Task: estimate the PET-OMat-S+D3(BJ) (machine-learned potential) result for C16H22O8 in P-1.
Answer: average volume per atom 9.2 Å³/atom
Experimentally, it has a volume of 9.77 Å³/atom (293 K, diffraction).